Calculated properties

According to PBEsol+D3, Ga3AlP4 (Amm2) (+1% biaxial strain in the (001) plane) has a computed lowest direct band-gap energy E_dir of 1.460 eV.
According to r2SCAN, AlInP2 (P-4m2) (-1% [001] uniaxial strain) has a strain energy per atom of 0.501 meV/atom and a uniaxial normal stress (compression negative) of -0.717 GPa.
At the PBEsol level, an ultrathin sheet of SnS (fixed SnSe cell) (remark: doubtful) shows a harmonic average of the effective mass of holes over crystal directions of 0.261 mₑ.
According to r2SCAN, SnTi2Ba3O9 (Cmm2) (+1.2% [010] uniaxial strain) has a computed energy band gap of 2.9 eV.
At the PBEsol level, Cu4RbTe3 (P4/mmm) (+3% isotropic strain within the (001) plane) shows a cell volume per atom of 23 Å³/atom.
At the HSE06 level, ZrGe2N4 (R3m) shows a computed energy band gap of 1.8 eV.
According to PBEsol, NbTl3S2Se2 (Fmm2) (-1.2% isotropic strain within the (001) plane) has a strain energy per atom of 1.640 meV/atom and an average in-plane stress (tensile positive) of -0.696 GPa.
At the RPBE level, GaInN2 (P3m1) (remark: doubtful: it includes the strain energy of another functional's geometry) shows a formation enthalpy of 0.0 eV/atom.
According to LDA, LuTaO4 (I-4m2) (remark: without LO-TO splitting) has a top zone-centre optical mode of 720 cm-1.
At the rev-vdW-DF2 level, SnGeSb4Te8 (P2/m) (-0.75% uniaxial strain along [100]) shows a strain energy per atom of 0.303 meV/atom and a uniaxial normal stress (compression negative) of -0.396 GPa.
At the PBE level, VCrTe4 (Imma) (external pressure of 2 GPa) shows a mean density of states in a window of roughly ±0.4 eV centred on EF of 0.691 states/eV per atom, a spin polarisation of the electronic states near the Fermi level of 54.98 % and a largest local magnetic moment (spin contribution) of 2.735 Bohr magnetons.
According to PBE, SnSi2O6 (C2) (-0.75% isotropic strain within the (001) plane) has a CBM effective mass of 0.64 mₑ.
According to HSEsol, an ultrathin sheet of Sn2Ge2SSe3 (biaxial in-plane strain ε = +0.5%) (remark: doubtful) has an ionization energy of 4.6 eV.
At the LDA level, La2NiSiO6 (P4/mmm) (remark: doubtful) shows a largest local magnetic moment (spin contribution) of 0.452 Bohr magnetons.
According to MACE-MPA-0 (machine-learned potential), TiVHfO6 (P3m1) has a lowest zone-center optical phonon frequency (negative if imaginary) of 40.21 cm-1.
At the LDA level, LiScF4 (R-3m) (remark: doubtful) shows a CBM effective mass of 7.77 mₑ.
According to PBEsol, LiNbO3-type TiMnO3 (remark: doubtful) has a harmonic average of the effective mass of holes over crystal directions of 4.332 mₑ.
At the GW (G₀W₀@PBE) level, Mo2S3Se (P3m1) (+3.6% [11-20] uniaxial strain) shows a computed energy band gap of 1.0 eV. Experimentally, Mo2S3Se (alloy, P63/mmc) has an optical gap of 1.79 eV (1 layer, photoluminescence).
According to PBE, GaPt7 (Fm-3m) has a mean density of states in a window of roughly ±0.2 eV centred on EF of 1.133 states/eV per atom.
At the rigid-ion Morse (force field) level, Sn2BaCaO6 (P4/mmm) shows a cell volume per atom of 13 Å³/atom.
At the HSEsol level, an ultrathin sheet of Ga4Se3S (biaxial in-plane strain ε = +0.5%) shows an ionization energy of 6.5 eV.
According to LDA, wurtzite CdTe (P6_3mc) (+1% isotropic strain within the (0001) plane) has a strain energy per atom of 1.483 meV/atom and an average in-plane stress (tensile positive) of 0.806 GPa.
According to PBEsol, PtCo2Fe (P2/m) has a mean density of states in a window of roughly ±0.2 eV centred on EF of 0.911 states/eV per atom, a mean Fermi velocity ⟨vF⟩ of 2.977 10⁵ m/s, a spin polarisation of the electronic states near the Fermi level of -59.50 % and a largest local magnetic moment (spin contribution) of 2.660 Bohr magnetons.
At the r2SCAN level, CaMgFeH6 (F-43m) (+1.5% biaxial strain in the (110) plane) (remark: without LO-TO splitting) shows a top zone-centre optical mode of 1827 cm-1.